DFT results

ZrPdAg [I4mm] by HSE06 hybrid DFT => volume 18.0 Å³ per atom
Fe$_3$As$_2$ [P$\bar{3}$m1] by GGA-PBEsol => volume 12.7 Å³ per atom
barium metatantalate [P$\bar{3}$1m], +3% isotropic strain within the (11$\bar{2}$0) plane by GGA-PBEsol => volume 15.9 Å³ per atom
CsTlIn$_2$Cl$_4$ [P2/m] by GGA-PBEsol => volume 33.5 Å³ per atom
La2CuAgPt4Zn4 [P2/m] by vdW-DF3-opt1 => volume 17.7 Å³ per atom
Hf$_2$VS$_3$Te$_3$ [P3m1] by r2SCAN+rVV10 => volume 25.0 Å³ per atom
W4MoAl [P4/mmm] by PET-MAD-S 1.6 (machine-learned potential) => volume 15.6 Å³ per atom
V$_2$Ru$_3$Cu [P4/mmm] by OFR2 => volume 13.0 Å³ per atom
bromine pentafluoride [Cmc2$_1$], external pressure of 4.5 GPa by rVV10 => volume 12.7 Å³ per atom
Ca$_2$C$_3$ [Pnnm] by r2SCAN meta-GGA => volume 17.0 Å³ per atom
In$_5$PAs$_4$ [I$\bar{4}$m2] by PET-OMAD-S (machine-learned potential) => volume 27.7 Å³ per atom
BiGa$_2$Al$_3$As$_6$ [P3m1] by r2SCAN+SOC => volume 24.8 Å³ per atom
Pt$_3$In$_4$ [Cmmm] by GGA-PBEsol => volume 19.1 Å³ per atom
LuHfNbO6 [P-31c] by GGA-PBEsol => volume 12.7 Å³ per atom
B1 gallium(III) phosphide by MACE-MPA-0 (machine-learned potential) => volume 16.8 Å³ per atom [experimental value: GaP (F-43m): volume 20.24 Å³/atom (diffraction)]
Ti3Au [P4/mmm] by EAM (force field) (remark: doubtful: it relaxed to a cell whose proportions differ from the given one's by over 8%) => volume 18.0 Å³ per atom [experimental value: Ti3Au (Pm-3m): volume 17.83 Å³/atom (diffraction)]
BaPd$_2$Sn [R$\bar{3}$m] by r2SCAN meta-GGA => volume 26.0 Å³ per atom
ScAg2Ga2 [I4/mmm] by PET-MAD-S 1.6 (machine-learned potential) => volume 18.4 Å³ per atom
PtZnC$_4$N$_4$ [P4$_2$/mcm] by r2SCAN meta-GGA => volume 19.3 Å³ per atom
YPd [Cmcm], +2.4% uniaxial strain along [010] by HSE06 hybrid DFT => volume 22.6 Å³ per atom
CaGeO3 perovskite [Pnma] by r2SCAN+D3(BJ) => volume 10.3 Å³ per atom [experimental value: volume 10.32 Å³/atom (diffraction)]
CaMg$_3$Si$_2$ [Pn$\bar{3}$m] by r2SCAN meta-GGA => volume 23.8 Å³ per atom
Ru2IrCuAl2 [F222] by HSE06 hybrid DFT => volume 14.2 Å³ per atom
Lu$_2$PdAg [P4/mmm] by rev-vdW-DF2 => volume 21.0 Å³ per atom